Calculated properties

DFT (r2SCAN) run on In2 N6 W3 (No. 8) finished: formation energy from the elements = -0.16 eV/atom
DFT (r2SCAN) run on B2 Co13 Th3 (No. 191) finished: formation energy from the elements = -0.15 eV/atom
DFT (r2SCAN) run on Fe2 Si3 Tb3 (No. 63) finished: formation energy from the elements = -0.64 eV/atom
DFT (r2SCAN) run on Ge1 N3 Ta1 (No. 12) finished: formation energy from the elements = -0.67 eV/atom
r2SCAN+U run on nickel orthovanadate (No. 64) finished: formation energy from the elements = -1.90 eV/atom
DFT (r2SCAN) run on Ba2 O1 Te1 (No. 63) finished: formation energy from the elements = -2.40 eV/atom
r2SCAN+U run on Na2 O28 Sr2 Tc1 Ti9 V2 (No. 148) finished: formation energy from the elements = -2.94 eV/atom
DFT (r2SCAN) run on Ce1 Os2 (No. 194) finished: formation energy from the elements = -0.23 eV/atom
DFT (r2SCAN) run on Al3 Mo2 Sr3 (No. 59) finished: formation energy from the elements = -0.16 eV/atom
DFT (r2SCAN) run on B1 Ni1 Ta1 (No. 62) finished: formation energy from the elements = -0.67 eV/atom
r2SCAN+rVV10 run on Bi1 Nb1 Sn2 (No. 12) finished: formation energy from the elements = 0.01 eV/atom
DFT (r2SCAN) run on Mn4 Nb8 O7 (No. 65) finished: formation energy from the elements = -1.60 eV/atom
r2SCAN+rVV10 run on Ag4 Te4 Ti1 (No. 40) finished: formation energy from the elements = -0.25 eV/atom
r2SCAN+rVV10 run on B1 F3 H3 N1 (No. 8) finished: formation energy from the elements = -1.88 eV/atom [experimental value: B1 F3 H3 N1 (Pbca): formation enthalpy -1353.9 kJ/mol, or -1.754 eV/atom (single crystal, 298 K)]
DFT (r2SCAN) run on Al15 Cr1 Ti16 (No. 123) finished: formation energy from the elements = -0.41 eV/atom
r2SCAN+rVV10 run on ScVMoO7 (P21/c) finished: formation energy from the elements = -2.72 eV/atom
DFT (r2SCAN) run on Sr3AlWN5 (Cmcm) finished: formation energy from the elements = -0.95 eV/atom
DFT (r2SCAN) run on C1 Mn1 Zr3 (No. 129) finished: formation energy from the elements = -0.33 eV/atom
r2SCAN+rVV10 run on indium monoantimonide (No. 51) finished: formation energy from the elements = -0.06 eV/atom [experimental value: InSb (F-43m): formation enthalpy -30.5 kJ/mol]
r2SCAN+rVV10 run on In2 Sb1 Te2 (No. 164) finished: formation energy from the elements = -0.23 eV/atom
DFT (r2SCAN) run on Co3 Fe1 (No. 71) finished: formation energy from the elements = -0.10 eV/atom
DFT (r2SCAN) run on C1 O4 Tl4 (No. 12) finished: formation energy from the elements = -0.99 eV/atom
r2SCAN+rVV10 run on S3 Si1 (No. 14) finished: formation energy from the elements = -0.47 eV/atom
r2SCAN+rVV10 run on Al1 H1 Li1 O1 (No. 143) finished: formation energy from the elements = -1.56 eV/atom
DFT (r2SCAN) run on Cu1 Ge3 Mg1 N5 (No. 63) finished: formation energy from the elements = -0.09 eV/atom
DFT (r2SCAN) run on C1 P2 V4 (No. 55) finished: formation energy from the elements = -0.82 eV/atom
DFT (r2SCAN) run on Sr3ScInSb4 (C2) finished: formation energy from the elements = -1.03 eV/atom
DFT (r2SCAN) run on N1 Rb1 (No. 71) finished: formation energy from the elements = -0.07 eV/atom
DFT (r2SCAN) run on La1 Mg3 N3 (No. 194) finished: formation energy from the elements = -1.02 eV/atom
r2SCAN+U run on Co1 La2 O6 Sr1 (No. 12) finished: formation energy from the elements = -2.74 eV/atom
DFT (r2SCAN) run on Al1 Be2 Ge2 N5 (No. 4) finished: formation energy from the elements = -0.93 eV/atom
r2SCAN+rVV10 run on GaCrGeS5 (P1) finished: formation energy from the elements = -0.71 eV/atom